Simulation summary

At the DFT (r2SCAN) level, AgPdHfSi2 (space group I-4m2) (on the lattice of HfPdCuSi2) shows a density of states within about 0.2 eV of the Fermi energy of 0.261 states/eV per atom, a direction-averaged Drude plasma frequency of 4.725 eV, a ħω_p,ab of 4.592 eV, a c-axis unscreened plasma energy of 4.982 eV, a mean ρ0 × λ over crystal directions of 15.08 10⁻¹⁶ Ω m² and a ρ0λ within the basal plane of 16.06 10⁻¹⁶ Ω m².
At the MACE-MPA-0+D3(BJ) (machine-learned potential) level, Ga2GeSe (space group I-42d) shows a mean atomic volume of 23.7 A^3/atom.
At the PET-OMAD-S (machine-learned potential) level, Mo5Sc (space group Cmmm) shows a mean atomic volume of 15.8 A^3/atom.
At the DFT-PBEsol level, CuAl (space group Pm-3m) shows a density of states within about 0.2 eV of the Fermi energy of 0.323 states/eV per atom and an average electron speed at the Fermi level of 8.804 10⁵ m/s.
According to DFT (r2SCAN), Ru2MoW (space group P4/mmm) has a ρ of 13.66 g/cm3, a ⟨dNN⟩ of 2.734 Å, an a-axis length of 2.772 Å, a c of 7.624 Å and a ⟨d⟩ from the Ru site to its 12 NNs of 2.747 Å.
According to PET-OMat-S (machine-learned potential), hafnium(IV) nitride (Hf3N4) (space group R-3m) has a mean atomic volume of 12.1 A^3/atom. Measurements on Hf3N4 (I-43d) find a volume of 10.75 Å³/atom (diffraction).
At the HISS level, GaZn2SrSi (space group I4mm) shows a mean atomic volume of 19.6 A^3/atom.
At the DFT (r2SCAN) level, Zr3MgO (space group Pm-3m) shows a mean atomic volume of 18.3 A^3/atom.
At the MS2 level, Zn4YAg (space group P6/mmm) shows a mean atomic volume of 17.2 A^3/atom.
According to DFT-PBEsol, Sc3C (space group R-3c) (remark: doubtful) has a phonon-limited basal-plane resistivity at 300 K of 161.9 μΩ-cm, a phonon-limited resistivity along the c axis at 300 K of 138.8 μΩ-cm, an e-ph coupling constant of 0.507 and an electron mean free path at 300 K of 1.376 nm.
At the PET-OMat-S (machine-learned potential) level, Co2TaTiSi2 (space group Amm2) (remark: without LO-TO splitting) shows a highest Γ-point phonon frequency of 408 1/cm.
At the hybrid DFT (HSE06) level, SnIn3AgAu (space group Pmm2) (at 1.5 GPa) shows a calculated bandgap of 0.00 eV.
At the DFT (r2SCAN) level, Cu3NiZr4 (space group P4/mmm) shows a mean atomic volume of 17.0 A^3/atom.
At the rVV10 level, IrMoTa2 (space group Fm-3m) (on the lattice of Ta2NbIr) shows a density of states within about 0.2 eV of the Fermi energy of 0.800 states/eV per atom and an average electron speed at the Fermi level of 3.919 10⁵ m/s.
According to DD-r²SCANH, Ga2Bi2SrO7 (space group R32) has a calculated bandgap of 5.64 eV.
At the hybrid DFT (HSE06) level, Al3NP2 (space group P3m1) (-1% biaxial strain in the (0001) plane) shows a mean atomic volume of 16.6 A^3/atom.